Calculated properties

BaTa<sub>2</sub>Se<sub>2</sub>S<sub>4</sub> [Cm], under 2 GPa / r²SCAN0 / computed E<sub>g</sub>^dir: 2.620 eV
pyrite-type GeN2 [Pa-3] / MGGAC / computed E<sub>g</sub>^dir: 4.012 eV
In6AlGaAs8 [Amm2] / HSE06 / computed E<sub>g</sub>^dir: 0.763 eV
orthorhombic barium disilicide, -1.5% equibiaxial strain in (010) / B1WC / computed E<sub>g</sub>^dir: 1.532 eV; vs experiment: BaSi2 (Pnma): smallest direct gap 1.39 eV (film, 500 nm, 295 K, direct absorption edge from photocurrent spectrum)
In<sub>2</sub>GaTeSe<sub>2</sub> [Cm] / HSE06+D3 / computed E<sub>g</sub>^dir: 1.221 eV
tetragonal yttrium pyrogermanate / HSE06 / computed E<sub>g</sub>^dir: 5.840 eV
SrCrF<sub>4</sub> [I4/mcm], ISPIN = 1 / PBEsol+U / computed E<sub>g</sub>^dir: 1.495 eV
Y4H11F [Cm], on the lattice of La4H11F / N12-SX (remark: doubtful: a control may not isolate what it is meant to, or may not be quite as described) / computed E<sub>g</sub>^dir: 2.321 eV
Y<sub>3</sub>AlO<sub>6</sub> [Cmc2<sub>1</sub>], under 9 GPa / PBEsol / computed E<sub>g</sub>^dir: 4.630 eV
CaZn<sub>2</sub>S<sub>3</sub> [C2/m] / HSE12 / computed E<sub>g</sub>^dir: 3.120 eV / directional harmonic mean hole mass ⟨1/m<sub>h</sub>*⟩⁻¹: 0.534 m₀
2H-PbI2 [P-3m1] / rev-vdW-DF2 / computed E<sub>g</sub>^dir: 2.123 eV; vs experiment: band gap 2.3 eV (hexagonal, 300 K, direct)
cadmium diarsenide (CdAs<sub>2</sub>) [I4<sub>1</sub>22] / HSE06 / computed E<sub>g</sub>^dir: 1.514 eV
Hf<sub>4</sub>TiS<sub>5</sub>Se<sub>5</sub> [P3m1], +2% equibiaxial strain in (0001) / HSE06+D3(BJ) / computed E<sub>g</sub>^dir: 0.914 eV
Ag2ZnSiO4 [Pc], +1% biaxial strain in the (010) plane / HSE06 / computed E<sub>g</sub>^dir: 2.355 eV
BaCaSn<sub>2</sub>O<sub>6</sub> [P4/mmm] / PBEsol / computed E<sub>g</sub>^dir: 2.083 eV
Cs<sub>5</sub>CuO<sub>2</sub>Te [P4/mmm] / PBEsol / computed E<sub>g</sub>^dir: 0.754 eV
Zn<sub>2</sub>Hg<sub>4</sub>SSe<sub>5</sub> [P3m1] / TPSSh / computed E<sub>g</sub>^dir: 0.211 eV
C<sub>8</sub>H<sub>8</sub>BrNO<sub>2</sub> [P2<sub>1</sub>] / EV93 / computed E<sub>g</sub>^dir: 2.608 eV
SnBi<sub>4</sub>S<sub>7</sub> [Cm], ε_[100] = -1.5%, uniaxial / WC / computed E<sub>g</sub>^dir: 0.459 eV
B<sub>6</sub>P<sub>5</sub>As [Cm], +3.38% shear, axes [001] and [010] / HSE06 / computed E<sub>g</sub>^dir: 2.110 eV
SrPbZn2Cl8 [I-4], on the lattice of SrCaZn2Cl8 / HSE06 / computed E<sub>g</sub>^dir: 5.584 eV / optical transition energy (median): 9.972 eV
Ca3In3Sn2VO14 [P321] / HSE06 / computed E<sub>g</sub>^dir: 3.047 eV / optical transition energy (median): 8.675 eV
Cs<sub>3</sub>NbO<sub>4</sub> [Imm2], -1.5% equibiaxial strain in (001) / r2SCAN / computed E<sub>g</sub>^dir: 4.057 eV
SbSeBr [P63mc] / GW (G0W0 from PBE) / computed E<sub>g</sub>^dir: 1.432 eV
Na<sub>3</sub>Mn<sub>2</sub>SbO<sub>6</sub> [C2/m] / HSE06 / computed E<sub>g</sub>^dir: 2.722 eV / max. atomic spin moment m<sub>s</sub>: 4.564 μB
C<sub>14</sub>H<sub>4</sub>S<sub>12</sub> [P2<sub>1</sub>] / PBEsol+D3(BJ) / computed E<sub>g</sub>^dir: 1.156 eV
GaAl<sub>4</sub>As<sub>2</sub>Sb<sub>3</sub> [I-4m2], -0.5% equibiaxial strain in (001) / DD-PBE0 / computed E<sub>g</sub>^dir: 1.417 eV
W2S2SeTe [P3m1], -1% biaxial strain in the (0001) plane / PBE0@PBE / computed E<sub>g</sub>^dir: 2.704 eV
Cd<sub>2</sub>TeSO<sub>8</sub> [P-4m2] / DD-PBE0 / computed E<sub>g</sub>^dir: 6.733 eV
Al<sub>2</sub>Ti<sub>2</sub>O<sub>7</sub> [C2/m] / r²SCAN50 / computed E<sub>g</sub>^dir: 8.393 eV
PbSn<sub>4</sub>Te<sub>5</sub> [R-3m] / r2SCAN / computed E<sub>g</sub>^dir: 0.316 eV
InYAl<sub>2</sub>N<sub>4</sub> [P3m1] / M06-2X / computed E<sub>g</sub>^dir: 5.181 eV